compound	space group	system	theory	remark	result	expt.
TiNi6Ge	P4/mmm	-	DFT-HSE06	-	single-crystal elastic constant C33 303.4 GPa; single-crystal elastic constant C44 130.0 GPa; polycrystalline Poisson's ratio ν (Hill average) 0.293; longitudinal sound velocity v_l (polycrystalline) 6.283 km/s; transverse wave speed c_T in a polycrystalline solid 3.400 km/s; Θ_D (elastic) 505.7 K	-
cubic thallium manganese chloride	-	-	DFT-r2SCAN	doubtful	m_e* 1.04 mₑ	-
CsRbPdSi2	P3m1	-	DFT-r2SCAN	-	V/N 43.1 Å^3/atom	-
C6H22F4N2Sn	P-1	-	r2SCAN+D3(BJ)	-	m_e* 0.81 mₑ	-
cotunnite (PbCl2)	Pnma	-	DFT-r2SCAN	-	lowest optical phonon frequency at Γ (imaginary shown as negative) 24.57 cm-1; ⟨ε_∞⟩ 4.555; n_avg (long-wavelength limit, mean over directions) 2.134	electronic permittivity 4.5 (square of refractive index), refractive index 2.217 (cotunnite, at 589 nm)
CdSn2Zn3O6	P4mm	-	TASK	doubtful: the gap is so narrow that the bands may be inverted	orientationally averaged effective hole mass (harmonic average) 0.796 mₑ	-
Mg6GeO8	Fm-3m	under biaxial strain of +1.6% in the (001) plane, other dimensions fixed	BLYP	-	m_e* 0.37 mₑ	-
BScN2	P-3m1	-	r2SCAN+rVV10	-	computed E_gap 0.45 eV	-
Sr2UCdO6	Fm-3m	-	DFT-PBEsol	-	formation energy per atom -2.68 eV per atom	-
HfMo3N2	P4mm	-	PET-OMat-S (machine-learned potential)	-	single-crystal elastic constant C44 109.7 GPa; polycrystalline Poisson's ratio ν (Hill average) 0.294; longitudinal sound velocity v_l (polycrystalline) 6.261 km/s; transverse wave speed c_T in a polycrystalline solid 3.379 km/s; Θ_D (elastic) 482.2 K	-
LaNiCoSn2	P4/nmm	-	vdW-DF	-	magnetization M 0.12 Bohr magnetons per atom	-
C13H9NSe	P212121	at 4 gigapascals	HSE06+D3(BJ)	doubtful: the cell isn't fully relaxed	V/N 8.7 Å^3/atom	C13H9NSe (P212121) at ambient pressure: volume 10.91 Å³/atom (163 K, diffraction)
C10H8Br2I2N2Pd	P-1	-	r2SCAN+rVV10	doubtful	orientationally averaged effective hole mass (harmonic average) 4.964 mₑ	-
TiMoN2	R-3m	-	MACE-MPA-0 (machine-learned potential)	without LO-TO splitting	maximum zone-center phonon frequency (no LO-TO splitting) 454 cm-1	-
Pd2Au2Sn	P3m1	-	LAK	-	computed E_gap 0.00 eV	-
K2TaBr6	Fm-3m	on the lattice of K2TaCl6	DFT-r2SCAN	-	near-Fermi-level density of states (DOS, window half-width ≈ 0.2 eV) 0.686 states/eV per atom	-
InAl4As4Sb	I-4m2	at 8 gigapascals	EV93	-	median of the energy distribution of optical transitions 4.593 eV	-
BaSn	R-3m	-	mBEEF	doubtful	near-Fermi-level density of states (DOS, window half-width ≈ 0.2 eV) 0.642 states/eV per atom; ⟨v_F⟩ 6.368 10⁵ m/s; E − E(P63/mmc) 228.0 meV/atom	-
Ta5Nb3N8	Amm2	-	WC	-	V/N 10.5 Å^3/atom	-
Y4PdAu2Zn	R-3m	-	r2SCAN+rVV10	-	formation energy per atom -0.79 eV per atom	-
Ni8CuAu3	P-6m2	-	EAM (force field)	-	single-crystal elastic constant C44 8.92 GPa; polycrystalline Poisson's ratio ν (Hill average) 0.405	-
Nb3Mo2Cu2	R3m	-	mBEEF	doubtful: the average over energy may be far from the value at the Fermi level itself, and can even change the other way	near-Fermi-level density of states (DOS, window half-width ≈ 0.2 eV) 1.056 states/eV per atom	-
YNi3B2	P6/mmm	in the YRh3B2 lattice	r2SCAN+rVV10	-	magnetization M 0.00 Bohr magnetons per atom	-
SrLi2SiTe4	I222	-	PET-MAD-S 1.6 (machine-learned potential)	without LO-TO splitting	maximum zone-center phonon frequency (no LO-TO splitting) 362 cm-1	-
CCl3F3Si	C2/m	at 3 gigapascals	SevenNet-l3i5+D3(BJ) (machine-learned potential)	-	V/N 17.4 Å^3/atom	CCl3F3Si (C2/m) at ambient pressure: volume 21.24 Å³/atom (diffraction)
Cd2ZnSe2Te	I-4m2	-	SevenNet-0 (machine-learned potential)	without LO-TO splitting	maximum zone-center phonon frequency (no LO-TO splitting) 181 cm-1	-
PbCO3	Pmmn	at 4 GPa	DFT (LDA)	doubtful	orientationally averaged effective hole mass (harmonic average) 2.381 mₑ	-
Sc6FeAg2	Amm2	-	MACE-MPA-0 (machine-learned potential)	doubtful; without LO-TO splitting	maximum zone-center phonon frequency (no LO-TO splitting) 210 cm-1	-
YFeGa	P4/nmm	(110) in-plane biaxial strain of +1%	rMS-RPBEl	-	V/N 19.4 Å^3/atom	-
LiCuSnTe3	P21/m	-	DFT-PBEsol	-	V/N 26.1 Å^3/atom	-
SnSi5Ge6	C222	-	DFT-HSE06	-	computed E_gap 0.99 eV	-
ordered Sn0.75Si0.25	Imm2	at 1.5 gigapascals	DFT-PBEsol	-	computed E_gap 0.00 eV	-